Computed values

| crystal | space group | case | functional | volume [Å³ per atom] | lab value |
|---|---|---|---|---|---|
| BaNi2Sb2 | I4/mmm | - | r2SCAN+rVV10 | 22 | - |
| LiHf2ReO8 | P2/c | - | r2SCANh | 12 | - |
| CaZnPb | P6_3/mmc | - | r²SCAN | 26 | - |
| VWB4 | P6_3mc | spin polarisation off | GGA-PBE | 9 | - |
| (SF2)(CSOF4) | P1 | - | r2SCAN+D4 | 16 | - |
| LaCo | R-3m | - | r²SCAN | 24 | - |
| V4O3(PO4)2 | P-1 | - | r²SCAN | 10 | - |
| LiMoCl4 | P2/c | - | r2SCAN+rVV10 | 21 | - |
| HfIrGe | Pnma | - | r²SCAN | 16 | - |
| SrAu2 | Imma | spin polarisation off | GGA-PBE | 25 | SrAu2 (Imma): volume 24.15 Å³/atom (diffraction) |
| Cs2P4S11 | C2 | - | r²SCAN | 28 | - |
| NdInTe2 | R-3m | - | r2SCAN+rVV10 | 35 | - |
| Mo4N3 | I4/mmm | spin polarisation off | r²SCAN | 11 | - |
| WMoF6 | P4/mmm | - | r2SCANh | 17 | - |
| Na8Zn2Tl3In3 | R3m | - | r²SCAN | 24 | - |
| NaReO4 | Cmcm | - | HSE | 17 | - |
| MnB | I4_1/amd | - | r²SCAN | 8 | MnB (Pnma): volume 8.59 Å³/atom (300 K, diffraction) |
| NbBeB | P-6m2 | - | r²SCAN | 10 | - |
| HfPtGa | P6_3/mmc | - | GGA-PBE | 17 | - |
| CdMnWI7 | C2/m | - | r2SCAN+U+rVV10 | 36 | - |
| Na3GaGeO5 | Pna21 | - | r²SCAN | 14 | - |
| CaMg2TeO6 | R3 | - | r²SCAN | 11 | - |
| NbCo2Zn | I4/mmm | - | r²SCAN | 13 | - |
| CuSi(OH)6 | P1 | - | r2SCAN+rVV10 | 7 | - |